{"formula": "t-Se", "case": "P = 2 GPa", "expt.": "Se (P3121) at ambient pressure: band gap 1.8 eV (0 K)", "xc": "HSE06+D3(BJ)", "calculated band-gap energy [eV]": 1.23}
{"formula": "V3Ag2", "sg": "Fmmm", "xc": "hybrid DFT (HSE06)", "calculated band-gap energy [eV]": 0.00}
{"formula": "GaIn4As3P2", "sg": "R3m", "case": "P = 1 GPa", "xc": "GFN1-xTB (tight binding)", "remark": "without LO-TO splitting", "top zone-centre optical mode [1/cm]": 352}
{"formula": "FeGa3", "sg": "P4_2/mnm", "expt.": "volume 16.12 Å³/atom (diffraction)", "xc": "DFT (r2SCAN)", "cell volume per atom [Å^3/atom]": 15.5}
{"formula": "Be2ZnCdTe4", "sg": "Pm", "xc": "vdW-DF-cx", "average electron effective mass [m_e]": 0.38}
{"formula": "Hf4Al", "sg": "I4/m", "xc": "DFT (r2SCAN)", "cell volume per atom [Å^3/atom]": 20.9}
{"formula": "KGaPH", "sg": "P3m1", "xc": "SOGGA11-X", "calculated minimum direct energy gap [eV]": 4.570}
{"formula": "ordered HgTe0.5Se0.5", "sg": "Pmn2_1", "xc": "DFT (LDA)", "Γ-point frequency of the computational cell's topmost phonon branch [1/cm]": 176.1, "ΔH_mix relative to HgSe (Pnma) and HgTe (Pnma) [meV per atom]": 9.561}
{"formula": "Li2Pb", "sg": "Cmcm", "xc": "DFT (r2SCAN)", "N(E) within ~0.2 eV of E_F [states/eV per atom]": 0.248}
{"formula": "K2Tl2SeS3", "sg": "Fmm2", "xc": "DFT (r2SCAN)", "hole conductivity effective mass (directional harmonic mean) [m_e]": 1.026, "Γ-point frequency of the computational cell's topmost phonon branch [1/cm]": 290.8, "ΔH_mix relative to KTlSe2 (I4/mcm) and KTlS2 (I4/mcm) [meV per atom]": 3.998}
{"formula": "Ag2LiAsTe4", "sg": "I-4", "xc": "DFT (LDA)", "remark": "doubtful: it includes the strain energy of another functional's geometry", "formation energy per atom [eV per atom]": -0.04}
{"formula": "Ta4Nb3", "sg": "P6/mmm", "xc": "DFT (r2SCAN)", "cell volume per atom [Å^3/atom]": 18.4}